Computed values

A sheet of PtAsBr in P3m1 (1 layer) was studied in PBE+D3(BJ), where its theoretical minimum vertical band gap equals 2.089 eV.

Within DFT (PBE), WNb3O8 in Pmmm is found to have a formation enthalpy of -2.36 eV/atom.

Within PET-MAD-S 1.6+D3(BJ) (machine-learned potential), HfZrBr$_{8}$ in P2 is found to have a mean atomic volume of 32.1 Å3/atom.

TaNbN in P3m1 was studied in DFT (PBEsol), where its lattice constant a equals 3.097 Å, its cell length c equals 4.810 Å, its mass density equals 11.96 g/cc, its average nearest-neighbor distance ⟨d$_{NN}$⟩ equals 2.153 Å and its minimum interatomic distance equals 2.149 Å.

Within DFT (PBE), a WMo(010) slab in Cmmm (4.5 Å film) is found to have an average nearest-neighbor distance ⟨d$_{NN}$⟩ of 2.588 Å, a height difference between the highest and lowest nuclei in the film of 2.050 Å and a minimum interatomic distance of 2.584 Å.

Within DFT (r2SCAN), a titanium dioxide(001) slab in Pnma (9.0 Å film) is found to have a theoretical minimum vertical band gap of 3.219 eV. Experiment gives bulk TiO2 (anatase, I41/amd) a smallest direct gap of 3.5 eV.

Ga substituting for Cd in otavite (CdCO3) in R-3c (16.7% Ga) was studied in DFT (PBE), where its theoretical widest band gap in the vicinity of the Fermi level equals 2.492 eV and its theoretical electronic gap between occupied and empty levels equals 0.000 eV.

NaLi$_{5}$ in P$\bar{6}$2m was studied in DFT (PBEsol), where its mean density of states in a window of roughly ±0.4 eV centred on E$_{F}$ equals 0.477 states/eV per atom, its ω$_{max}$(Γ) of the simulation cell equals 292.7 1/cm, its ħω_p (directional average) equals 5.885 eV, its bare in-plane plasma frequency ω$_{p}$,ab equals 5.819 eV, its c-axis Drude plasma frequency equals 6.015 eV and its ρ$_{0λ}$ averaged over transport directions equals 11.18 10⁻¹⁶ Ω m².

Within HSE06@PBE, W$_{3}$TeS$_{5}$ in Cm is found to have a theoretical energy band gap of 1.31 eV.

Within PBE0@PBE, a (110) film of indium antimonide (about 11 Å thick, with As for the outermost Sb) is found to have a theoretical minimum vertical band gap of 1.590 eV.

The (100) surface of MgZnF4 in Cmmm (6.7 Å film) was studied in DFT (PBE), where its theoretical minimum vertical band gap equals 4.503 eV.

Within rev-vdW-DF2, an IrPtSi$_{2}$(100) slab in Pmn2$_{1}$ (5.3 Å film) is found to have a mean density of states in a window of roughly ±0.4 eV centred on E$_{F}$ of 0.446 states/eV per atom.

Within DFT (PBE), a sheet of 2H-tungsten ditelluride in P6$_{3}$/mmc (2 layers) is found to have a theoretical energy band gap of 1.03 eV. In experiments on WTe2 (6-layer polytype, Pmn21), the band gap is 0.03 eV (film, doped, 2 layers, 10 K, ARPES).

Within PET-OMAD-S (machine-learned potential), the (10-10) surface of β-Nb2N in P-31m (13.7 Å film) is found to have a γ$_{surf}$ of 2.61 J/m^2.

O substituting for N (next to 3 Ge) in Ge3Si3N8 in R3 (1 in 16) was studied in DFT (PBE) (remark: doubtful), where its total spin moment m$_{s}$ of the cell equals 0.407 μB and its maximum site-projected spin moment equals 0.029 μB.

Within PW91, a 4H-silicon carbide(10$\bar{1}$0) slab (10.7 Å film, hydrogen-capped) is found to have an ionization potential of 5.05 eV.

Within r²SCAN+D3(BJ), Na$_{2}$TaNbO$_{6}$ in R3 is found to have a formation enthalpy of -2.82 eV/atom.

Within r²SCAN+D3(BJ)-ATM, a sheet of HfZrS$_{4}$ in P2/m (2 layers) is found to have a cleavage energy of 0.27 J/m^2.

Within DFT (PBE), a BC$_{2}$N(110) slab in P222$_{1}$ (12.8 Å film) is found to have an electron affinity of 5.16 eV.

a Pb$_{6}$S$_{5}$Se(10$\bar{1}$0) slab in P$\bar{3}$m1 (7.4 Å film) was studied in HSE06@PBE, where its electron affinity equals 4.00 eV.

Within DFT-LDA, TiIrO$_{4}$ in Cmmm is found to have a lattice constant a of 6.352 Å, a unit-cell parameter b of 6.383 Å and a cell length c of 3.037 Å.

Within DFT (PBEsol), In$_{3}$GaTe$_{4}$ in I$\bar{4}$2m is found to have a formation enthalpy of -0.26 eV/atom.

a copper(111) slab in Fm$\bar{3}$m (12.4 Å film) was studied in DFT (r2SCAN) (remark: doubtful: it includes the strain energy of another functional's geometry), where its γ$_{surf}$ equals 1.51 J/m^2. Experimentally, Cu (Fm-3m) has a mean surface energy of 1.725 J/m² (crystal-vapor).

ZrWC in P3m1 was studied in DFT (PBE), where its mean density of states in a window of roughly ±0.4 eV centred on E$_{F}$ equals 0.566 states/eV per atom.